First-principles data

Q: What does Boltzmann equation in r²SCAN give for SnNb2O6 (C2/c)?
A: The relative coherence contribution to the lattice thermal conductivity at 300 K (BTE, r2SCAN) is 24.00 %, the lattice thermal conductivity anisotropy ratio κ_max/κ_min at 300 K (BTE, r2SCAN) is 1.71, the lattice thermal conductivity along the least conductive direction at 300 K (BTE, r2SCAN) is 1.86 W/(m·K), the mean phonon Γ/ω at 300 K (r2SCAN BTE) is 4.00 % and the orientationally averaged κ_lat at 300 K from r2SCAN is 2.5 W/(m·K).

Task: estimate the Boltzmann equation in r²SCAN+rVV10 result for magnesium gallium tin nitride (MgGa2SnN4) (I-42m).
Answer: relative coherence contribution to the lattice thermal conductivity at 300 K (BTE, r2SCAN) 0.21 %, lattice thermal conductivity anisotropy ratio κ_max/κ_min at 300 K (BTE, r2SCAN) 1.00, lattice thermal conductivity along the least conductive direction at 300 K (BTE, r2SCAN) 69.81 W/(m·K), mean phonon Γ/ω at 300 K (r2SCAN BTE) 0.39 % and BTE-calculated mean phonon thermal conductivity κph at 300 K using the r²SCAN functional 69.90 W/(m·K)

Q: What does Boltzmann equation in r²SCAN give for Li2CdGeO4 (Pmn21)?
A: The relative coherence contribution to the lattice thermal conductivity at 300 K (BTE, r2SCAN) is 4.00 %, the lattice thermal conductivity anisotropy ratio κ_max/κ_min at 300 K (BTE, r2SCAN) is 2.43, the lattice thermal conductivity along the least conductive direction at 300 K (BTE, r2SCAN) is 4.25 W/(m·K), the mean phonon Γ/ω at 300 K (r2SCAN BTE) is 1.70 % and the orientationally averaged κ_lat at 300 K from r2SCAN is 7 W/(m·K).

Q: What does Boltzmann equation in r²SCAN give for lutetium niobium nitride (LuNbN2) (Pnma)?
A: The relative coherence contribution to the lattice thermal conductivity at 300 K (BTE, r2SCAN) is 1.02 % and the mean relative phonon linewidth at 300 K (r2SCAN) is 0.7 %.

Task: estimate the Boltzmann equation in r²SCAN result for α-Ga4GeO8 (C2/m).
Answer: relative coherence contribution to the lattice thermal conductivity at 300 K (BTE, r2SCAN) 2.35 %, lattice thermal conductivity anisotropy ratio κ_max/κ_min at 300 K (BTE, r2SCAN) 2.42, lattice thermal conductivity along the least conductive direction at 300 K (BTE, r2SCAN) 9.33 W/(m·K), mean phonon Γ/ω at 300 K (r2SCAN BTE) 1.39 % and orientationally averaged κ_lat at 300 K from r2SCAN 15.05 W/(m·K)

Q: What does Boltzmann equation in r²SCAN give for Y4O4S3 (Amm2)?
A: The relative coherence contribution to the lattice thermal conductivity at 300 K (BTE, r2SCAN) is 3.76 %, the lattice thermal conductivity anisotropy ratio κ_max/κ_min at 300 K (BTE, r2SCAN) is 2.51, the lattice thermal conductivity along the least conductive direction at 300 K (BTE, r2SCAN) is 3.82 W/(m·K), the mean phonon Γ/ω at 300 K (r2SCAN BTE) is 1.44 % and the orientationally averaged κ_lat at 300 K from r2SCAN is 7 W/(m·K).

Task: estimate the Boltzmann equation in r²SCAN result for AgCuCdSiSe4 (I-4).
Answer: relative coherence contribution to the lattice thermal conductivity at 300 K (BTE, r2SCAN) 10.00 %, ratio of the largest to the smallest principal lattice thermal conductivity at 300 K calculated with r2SCAN 1.21, lattice thermal conductivity along the least conductive direction at 300 K (r2SCAN) 1.01 W/(m·K), mean relative phonon linewidth at 300 K (r2SCAN) 4.3 % and BTE-calculated mean phonon thermal conductivity κph at 300 K using the r²SCAN functional 1.15 W/(m·K)

Q: What does Boltzmann equation in r²SCAN give for Cu2CdGeTeS3 (Cm)?
A: The relative coherence contribution to the lattice thermal conductivity at 300 K (BTE, r2SCAN) is 2.66 %, the lattice thermal conductivity anisotropy ratio κ_max/κ_min at 300 K (BTE, r2SCAN) is 1.17, the lattice thermal conductivity along the least conductive direction at 300 K (BTE, r2SCAN) is 3.19 W/(m·K), the mean relative phonon linewidth at 300 K (r2SCAN) is 2.8 % and the BTE-calculated mean phonon thermal conductivity κph at 300 K using the r²SCAN functional is 3.52 W/(m·K).

Q: What does Boltzmann equation in r²SCAN give for HfB2O5 (P21/c)?
A: The relative coherence contribution to the lattice thermal conductivity at 300 K (BTE, r2SCAN) is 3.54 %, the lattice thermal conductivity anisotropy ratio κ_max/κ_min at 300 K (BTE, r2SCAN) is 1.29, the lattice thermal conductivity along the least conductive direction at 300 K (BTE, r2SCAN) is 11.76 W/(m·K), the mean phonon Γ/ω at 300 K (r2SCAN BTE) is 0.88 % and the orientationally averaged κ_lat at 300 K from r2SCAN is 12.94 W/(m·K).

Q: What does Boltzmann equation in r²SCAN give for hexagonal Li2O2 (P63/mmc)?
A: The relative coherence contribution to the lattice thermal conductivity at 300 K (BTE, r2SCAN) is 8.00 %, the lattice thermal conductivity anisotropy ratio κ_max/κ_min at 300 K (BTE, r2SCAN) is 1.28, the lattice thermal conductivity along the least conductive direction at 300 K (BTE, r2SCAN) is 5.70 W/(m·K), the mean phonon Γ/ω at 300 K (r2SCAN BTE) is 4.00 % and the orientationally averaged κ_lat at 300 K from r2SCAN is 6.75 W/(m·K).

In experiments on CdSiP2 (I-42d), the thermal conductivity is 13.6 W/(m K) (295 K).
Task: estimate the Boltzmann equation in r²SCAN result for CdSiP2 chalcopyrite.
Answer: relative coherence contribution to the lattice thermal conductivity at 300 K (BTE, r2SCAN) 0.74 %, lattice thermal conductivity anisotropy ratio κ_max/κ_min at 300 K (BTE, r2SCAN) 1.09, lattice thermal conductivity along the least conductive direction at 300 K (BTE, r2SCAN) 12.00 W/(m·K), mean phonon Γ/ω at 300 K (r2SCAN BTE) 0.82 % and orientationally averaged κ_lat at 300 K from r2SCAN 12.72 W/(m·K)

Task: estimate the Boltzmann equation in r²SCAN+rVV10 result for Al2AsP (P-4m2).
Answer: relative coherence contribution to the lattice thermal conductivity at 300 K (BTE, r2SCAN) 0.00 %, lattice thermal conductivity anisotropy ratio κ_max/κ_min at 300 K (BTE, r2SCAN) 1.27, lattice thermal conductivity along the least conductive direction at 300 K (BTE, r2SCAN) 54.48 W/(m·K), mean phonon Γ/ω at 300 K (r2SCAN BTE) 0.40 % and average lattice thermal conductivity at 300 K (r2SCAN+rVV10) 64.23 W/(m·K)

Task: estimate the Boltzmann equation in r²SCAN result for zircon-type ThGeO4.
Answer: relative coherence contribution to the lattice thermal conductivity at 300 K (BTE, r2SCAN) 2.54 %, lattice thermal conductivity anisotropy ratio κ_max/κ_min at 300 K (BTE, r2SCAN) 1.15, lattice thermal conductivity along the least conductive direction at 300 K (BTE, r2SCAN) 10.69 W/(m·K), mean phonon Γ/ω at 300 K (r2SCAN BTE) 1.29 % and orientationally averaged κ_lat at 300 K from r2SCAN 11.22 W/(m·K)

Q: What does Boltzmann equation in r²SCAN+rVV10 give for Mo2SeS3 (P3m1)?
A: The relative coherence contribution to the lattice thermal conductivity at 300 K (BTE, r2SCAN) is 0.07 %, the lattice thermal conductivity anisotropy ratio κ_max/κ_min at 300 K (BTE, r2SCAN) is 45.45, the lattice thermal conductivity along the least conductive direction at 300 K (BTE, r2SCAN) is 1.80 W/(m·K), the mean phonon Γ/ω at 300 K (r2SCAN BTE) is 0.22 % and the BTE-calculated mean phonon thermal conductivity κph at 300 K using the r²SCAN functional is 55.27 W/(m·K).

Q: What does Boltzmann equation in r²SCAN give for Be2SnGeP4 (I-4)?
A: The relative coherence contribution to the lattice thermal conductivity at 300 K (BTE, r2SCAN) is 0.15 %, the lattice thermal conductivity anisotropy ratio κ_max/κ_min at 300 K (BTE, r2SCAN) is 1.16, the lattice thermal conductivity along the least conductive direction at 300 K (BTE, r2SCAN) is 35.71 W/(m·K), the mean phonon Γ/ω at 300 K (r2SCAN BTE) is 0.26 % and the orientationally averaged κ_lat at 300 K from r2SCAN is 39.57 W/(m·K).

Q: What does Boltzmann equation in r²SCAN give for CuBSeS (Cc)?
A: The relative coherence contribution to the lattice thermal conductivity at 300 K (BTE, r2SCAN) is 1.60 %, the ratio of the largest to the smallest principal lattice thermal conductivity at 300 K calculated with r2SCAN is 1.28, the lattice thermal conductivity along the least conductive direction at 300 K (r2SCAN) is 7.03 W/(m·K), the mean relative phonon linewidth at 300 K (r2SCAN) is 1.7 % and the BTE-calculated mean phonon thermal conductivity κph at 300 K using the r²SCAN functional is 7.97 W/(m·K).